First-principles data

| Formula | Symmetry | Case | Functional | Remark | Computed band gap [eV] | experiment |
|---|---|---|---|---|---|---|
| FeSi-type RuGe | - | -1% uniaxial strain parallel to [001] | r2SCAN0 | doubtful | 1.32 | unstrained RuGe (B20 cubic, P213): band gap = 0.15 eV (ceramic, electrical resistivity) |
| AuAlS2 | C2/c | - | HSE06 hybrid DFT | - | 1.52 | - |
| TaCu2Al3 | P4/mmm | - | DFT (PBEsol) | - | 0.00 | - |
| Li7TaO6 | R3 | +2.4% biaxial strain in the (0001) plane | HISS | - | 6.87 | - |
| TaPtAl | F-43m | -1.2% uniaxial strain parallel to [110] | r2SCAN meta-GGA | - | 0.66 | - |
| bismuth antimonate (BiSbO4) | I41/a | - | DFT (PBEsol) | - | 2.28 | - |
| CoNiCuGa2 | P3m1 | - | HSE06 hybrid DFT | - | 0.00 | - |
| ordered SnS1.25Se0.75 | Pm | - | rVV10 | - | 0.60 | SnS1.25Se0.75 (alloy, P-3m1): optical gap = 1.71 eV (300 K, piezoreflectance) |
| Co3NiCu8 | P-3m1 | - | HSEsol | - | 0.00 | - |
| ordered Sc0.625In0.375N | Immm | - | DD-r2SCANH | - | 1.78 | - |
| Ag3TaSe2Te2 | Cmm2 | - | DFT (PBEsol) | - | 1.28 | - |
| ordered Mg0.8Zn0.2O | R3m | - | DFT (PBEsol) | - | 2.06 | - |
| RuAl7 | P4/mmm | - | PBEsol+DMFT | - | 0.00 | - |
| LiMgAs | F-43m | - | RS-DDH | - | 2.01 | - |
| ordered YSc0.5In0.5N2 | Cmmm | - | AM05 | - | 0.77 | - |
| CaCu2GaSi | I4mm | - | DFT-LDA | - | 0.00 | - |